| compound | symmetry | case | theory | remark | result | measured |
|---|---|---|---|---|---|---|
| LuCo3 | No. 166 | - | vdW-DF2 | - | formation energy from the elements -0.26 eV per atom | - |
| CsSCN | Pnma | - | HSEsol | - | calculated band gap Eg 5.42 eV | - |
| heptachromium tricarbide (Cr7C3) | No. 62 | - | DFT-PBE | - | cell parameter a 4.505 Å; lattice parameter b 6.898 Å; lattice parameter c 12.075 Å | a = 4.526, b = 7.01, c = 12.142 Å (diffraction, on the paper's own axes) |
| kesterite Cu2ZnGeS4 | I-4 | - | DFT-r2SCAN | - | formation energy from the elements -0.57 eV per atom | - |
| ilmenite-type magnesium titanium trioxide | - | using the r²SCAN-relaxed structure | LC-ωPBE | - | calculated band gap Eg 10.81 eV | band gap 3.7 eV (geikielite) |
| NiCr2O4 | Fd-3m | - | DFT-r2SCAN | - | cohesion energy 5.33 eV per atom | - |
| triclinic cupric tungstate | - | - | DFT-PBE | - | cell parameter a 4.886 Å; lattice parameter b 4.929 Å; lattice parameter c 6.104 Å; lattice angle α 86.56 deg; angle between the a and c axes 78.77 deg; interaxial angle gamma 85.08 deg | a = 4.709, b = 5.845, c = 4.884 Å (triclinic cuproscheelite, powder x-ray diffraction, on the paper's own axes) |
| cubic barium zirconium oxide | No. 221 | - | SCAN | - | cell parameter a 4.203 Å | a = 4.18 Å (perovskite) |
| perovskite neodymium scandium oxide | - | - | rev-vdW-DF2 | - | formation energy from the elements -3.69 eV per atom | - |
| LaNiO2 | No. 123 | - | vdW-DF3-opt2 | - | G (polycrystalline average) 70.6 GPa; aggregate Young's modulus 184 GPa; isotropic Poisson ratio ν 0.305; elastic constant C11 309 GPa; elastic constant C12 129 GPa; elastic constant C13 78.5 GPa | - |
| TbIG (TbIG) | - | - | r2SCAN0 | - | elastic constant C33 296 GPa; elastic constant C44 83.5 GPa; elastic constant C66 83.5 GPa | - |
| rutile NiF2 | P42/mnm | on the r2SCAN+U structure | RPA | - | bulk modulus K 119 GPa | bulk modulus 119.75 GPa (298 K, isothermal) |
| AlB2-type magnesium diboride | No. 191 | - | MS2 | - | formation energy from the elements -0.16 eV per atom | formation enthalpy -51.5 kJ/mol (calorimetry) |
| MnI2 | P-3m1 | - | revTPSS | it relaxed far from the starting structure; in its own antiferromagnetic order | net magnetization 0.00 Bohr magnetons per atom | - |
| bismuthyl iodate (BiO(IO3)) | No. 29 | - | DFT-r2SCAN | - | V/N 15.0 Å^3/atom | volume 14.96 Å³/atom (296 K, diffraction) |
| Ag2WO4 | Pnn2 | - | vdW-DF-cx | - | V/N 13.3 Å^3/atom | - |
| orthorhombic zinc monoarsenide | - | - | DFT-PBE | - | V/N 20.1 Å^3/atom | volume 19.46 Å³/atom (100 K, diffraction) |
| cubic yttrium sesquioxide | - | - | r2SCAN, at 300 K with vibrations | - | V/N 15.1 Å^3/atom | volume 14.90 Å³/atom (295 K, diffraction) |
| titanium aluminium carbide 312 (Ti3AlC2) | No. 194 | - | BEEF-vdW | without LO-TO splitting | highest Γ-point phonon frequency 654 cm⁻¹ | highest zone-centre phonon 663 cm⁻¹ (by Raman scattering) |
| EuPO4 | P21/c | - | PBE0 | - | calculated band gap Eg 3.78 eV | - |
| caesium triborate (CsB3O5) | No. 19 | - | DFT (LDA) | - | formation energy from the elements -2.71 eV per atom | - |
| beta-dipotassium sulfate | - | - | DFT-r2SCAN | - | cohesion energy 4.31 eV per atom | - |
| LuFeO3 orthoferrite | - | - | BEEF-vdW | in its own antiferromagnetic order | net magnetization 0.00 Bohr magnetons per atom | saturation moment per atom 0.0108 μB (orthoferrite, in a saturating field, weak ferromagnetic moment of canted antiferromagnet) |
| Sr2YbNbO6 | P21/c | - | DFT-PBEsol | - | formation energy from the elements -3.04 eV per atom | - |